PBEsol+U predicts that cubic perovskite SrCoO3 (Pm-3m) (+2% biaxial strain in the (111) plane) has a magnetic moment of 0.7 μB/atom. When SrCoO3 (Pm-3m) is measured, the net moment is 0.5 μB/atom (on a bulk sample).
DFT-r2SCAN predicts that Sn$_{2}$FeNaO$_{6}$ (C2/c) (AFM, alternating (001) planes) has a magnetic moment of 0.0 μB/atom.
DFT-PBEsol gives Cu$_{6}$Ni$_{2}$Pt$_{3}$Co (Pmm2) ((100) plane strained biaxially by -2.4%) a magnetic moment of 0.2 μB/atom.
DFT-PBEsol gives Ti$_{2}$ZnMnO$_{6}$ (R3) a magnetic moment of 0.5 μB/atom.
RPBE gives CuCo$_{2}$ (P$\bar{3}$m1) a magnetic moment of 1.1 μB/atom.
PBE+U gives Mg3GdP2As (P63/mmc) a magnetic moment of 1.0 μB/atom.
DFT-PBEsol predicts that TiV2NbO8 (C2/m) has a magnetic moment of 0.2 μB/atom.
DFT-PBE predicts that Cr$_{2}$GdKO$_{6}$ (P4/mmm) (in the unit cell of KGdMo$_{2}$O$_{6}$) has a magnetic moment of 1.1 μB/atom.
DFT-PBE gives a sheet of FeCrO4 (+3% uniaxial strain in its plane, at right angles to a shortest lattice vector, other dimensions held) a magnetic moment of 0.7 μB/atom.
DFT-PBE predicts that Mn6AuGaC2 (P4/mmm) (+0.5% biaxial strain in the (100) plane) has a magnetic moment of 1.4 μB/atom.
revPBE+U predicts that FeRuSr$_{2}$O$_{6}$ (P4/mmm) (+1.5% uniaxial deformation along [110]) (remark: doubtful: the cell isn't fully relaxed) has a magnetic moment of 0.8 μB/atom.
DFT (LDA) predicts that Al$_{2}$Mo (Fm$\bar{3}$m) (remark: doubtful) has a magnetic moment of 0.0 μB/atom.
PBE+D2 predicts that MnPd2Li (Fm-3m) has a magnetic moment of 1.1 μB/atom.
DFT-r2SCAN predicts that Mn$_{2}$HgCdS$_{4}$ (P3m1) (remark: not the ground state) has a magnetic moment of 1.2 μB/atom.
RPBE predicts that HfTiCrN$_{3}$ (I4mm) (+6.75% [110]/[001] shear strain) has a magnetic moment of 0.3 μB/atom.
revTPSS gives L12 GaFe$_{3}$ (Pm$\bar{3}$m) a magnetic moment of 1.8 μB/atom.
PBE+D3(BJ) gives VReS3Se (P3m1) (on the lattice of SnReS3Se) a magnetic moment of 0.1 μB/atom.
DFT-PBEsol gives MnTiBa$_{2}$Sb$_{4}$ (I$\bar{4}$m2) (+0.75% [110]/[001] shear strain) (remark: doubtful) a magnetic moment of 0.4 μB/atom.
vdW-DF gives CoKNaF$_{4}$ (I4mm) a magnetic moment of 0.4 μB/atom.
DFT (LDA) predicts that NiPtCoAl (Pmmm) (+1% uniaxial deformation along [001]) has a magnetic moment of 0.4 μB/atom.
PBE+U gives CrVCdO$_{4}$ (Cmcm) a magnetic moment of 0.7 μB/atom.
vdW-DF-cx gives NiTiLa$_{2}$O$_{6}$ (Fm$\bar{3}$m) a magnetic moment of 0.2 μB/atom.
DFT-r2SCAN gives Na3TlCoO3 (Cc) a magnetic moment of 0.4 μB/atom.
DFT-PBEsol gives CoNdO$_{3}$ (Pm$\bar{3}$m) a magnetic moment of 0.0 μB/atom.
DFT-PBE gives SnFe$_{6}$As (P$\bar{6}$m2) ((0001)-plane biaxial strain: -3%, cell clamped out of plane) a magnetic moment of 1.7 μB/atom.
WC gives MnFe2Ni9 (P-3m1) (-1.5% biaxial strain in the (0001) plane) a magnetic moment of 1.2 μB/atom.
DFT-PBEsol gives L12 MnPt3 (Pm-3m) (spins alternating (110) planes) a magnetic moment of 0.0 μB/atom. Experiment gives MnPt3 (Cu3Au type, Pm-3m) a saturation moment per atom of 1.03 μB (77 K).
DFT-PBEsol gives Fe$_{3}$MnB$_{4}$ (Pm) a magnetic moment of 0.7 μB/atom.
DFT-PBEsol gives AgLi$_{3}$Nd$_{2}$ (R$\bar{3}$m) (+3% uniaxial deformation along [0001]) (remark: doubtful: the cells may be in different spin or electronic states, so their differences needn't come from the stated change) a magnetic moment of 1.5 μB/atom.
HSEsol predicts that an ultrathin sheet of CrGeTe$_{3}$ (ε$_{biax}$ = +2.4% in plane) has a magnetic moment of 0.6 μB/atom.
DFT-PBE gives Ti2Co12P7 (P-6) a magnetic moment of 0.3 μB/atom.
DFT-PBEsol gives TiVO3 (R3c) (on the lattice of CrVO3) a magnetic moment of 0.3 μB/atom.